Within AFQMC, CdGeTeO6 (space group P312) is found to have a cohesive energy of 4.129 eV/atom.
Experimentally, unstrained SrO (Fm-3m) has a highest zone-centre phonon of 224.2 cm⁻¹ (TO mode). Within r2SCAN, rock salt SrO (space group Fm-3m) (+0.75% uniaxial deformation along [001]) (remark: without LO-TO splitting) is found to have a highest zone-center phonon of 222 cm-1.
MoCuNi2 (space group Pmm2) was studied in revTPSS, where its density of states within about 0.2 eV of the Fermi level equals 1.006 states/eV per atom and its mean Fermi velocity equals 2.686 10⁵ m/s.
WTiRh6 (space group P-6m2) was studied in r2SCAN, where its density equals 12.61 g/cm³, its mean distance to the nearest neighbour equals 2.684 Å, its lattice constant a equals 5.443 Å, its lattice constant c equals 4.360 Å and its mean distance from the Ti site to its 12 nearest neighbours equals 2.709 Å.
SrMn2NAs (space group Cmcm) was studied in r2SCAN, where its volume equals 17.2 Å³/atom.
CdZn2S2Se (space group I-4m2) (at 3 GPa) was studied in MS0, where its calculated smallest direct gap equals 1.938 eV.
La3As2Se (space group Immm) (in the La3As2S lattice) was studied in LAK, where its density of states within about 0.2 eV of the Fermi level equals 0.287 states/eV per atom.
Within HSE06, BPO4 (space group F-43m) is found to have a calculated smallest direct gap of 7.765 eV.
Within MS-B86bl, Pd7Pb (space group I4/mmm) is found to have a formation energy of -0.13 eV/atom.
InAlP2 (space group I-42d) was studied in GFN1-xTB (tight binding), where its volume equals 23.7 Å³/atom.
Within optB88-vdW, PtTe5 (space group Cmmm) (at 3 GPa) is found to have a volume of 28.5 Å³/atom.
RbHO (space group Cmc2_1) was studied in evGW0@r2SCAN, where its calculated smallest direct gap equals 6.706 eV.
Ta4Re (space group R-3m) was studied in PBEsol, where its volume equals 16.9 Å³/atom.
WZrS2Se2 (space group P3m1) was studied in optB88-vdW, where its lowest optical phonon at the zone centre (negative if imaginary) equals 21.67 cm⁻¹.
Cd4LaY (space group F-43m) was studied in PBEsol, where its density of states within about 0.2 eV of the Fermi level equals 0.836 states/eV per atom, its Drude plasma energy (mean over directions) equals 3.590 eV and its resistivity times mean free path, ρλ (mean over directions) equals 16.59 10⁻¹⁶ Ω m².
Within optB86b-vdW, MnOsSi4 (space group P4/mmm) is found to have a lowest optical phonon at the zone centre (negative if imaginary) of 84.10 cm⁻¹.
BaEu4Mg (space group P4/mmm) was studied in PET-OMat-S (machine-learned potential), where its formation energy equals -0.01 eV/atom.
K4AgCl5 (space group R-3m) was studied in HSE06 (remark: without LO-TO splitting), where its highest zone-center phonon equals 204 cm-1.
LaYP2 (space group P4/mmm) was studied in r2SCAN, where its bulk modulus equals 81 GPa.
Within optB88-vdW, Y2OsAgC (space group P4/mmm) is found to have a density of states within about 0.2 eV of the Fermi level of 0.433 states/eV per atom.
alpha-SrSiO3 ((001) plane strained biaxially by +3.6%) was studied in r2SCAN, where its mean in-plane stress, positive in tension equals 3.513 GPa.
Cu2HgSiSeTe3 (space group Cm) was studied in LDA, where its density of states within about 0.2 eV of the Fermi level equals 0.041 states/eV per atom.
MgNa2SnTe4 (space group I-4) was studied in rev-vdW-DF2, where its electron effective mass equals 0.71 m_e.
Within r2SCAN, CsKLi2ZrSe4 (space group P2) (remark: doubtful) is found to have an electron effective mass of 1.45 m_e.
MgNiO2 (space group Pmmm) (-3% uniaxial deformation along [001]) was studied in HSE06, where its longest distance from Mg to its first shell of neighbours equals 2.108 Å and its mean transverse strain equals 0.749 %.
Z-phase TaCrN (space group P4/nmm) ((100) biaxial strain, ε_∥ = +1%, ε_⊥ = 0) was studied in HSE06 (remark: without LO-TO splitting), where its highest zone-center phonon equals 593 cm-1.
CaCu (space group Pm-3m) was studied in BEEF-vdW (remark: without LO-TO splitting), where its highest zone-center phonon equals 149 cm-1.
Within HSEsol+SOC, Ti3TaC2 (space group R-3m) is found to have a density of states within about 0.4 eV of the Fermi level of 0.503 states/eV per atom.
Within r2SCAN, KLi2Sb (space group Pmmn) is found to have a hole mass (harmonic mean over directions) of 0.398 m_e.
Within evGW0@r2SCAN, MgCdHg2Se4 (space group I-42m) (-0.8% uniaxial strain along [100]) is found to have a calculated band gap of 0.98 eV.
Within r2SCAN, wurtzite AlN (shear strain of +3% between the [1-100] and [11-20] directions) is found to have an energy relative to the unstrained cell of 3.966 meV/atom and a shear stress of 4.082 GPa.
Sc2SeTe2 (space group R-3m) (shear strain of +2.25% between the [1-100] and [11-20] directions) was studied in OFR2, where its calculated smallest direct gap equals 1.080 eV.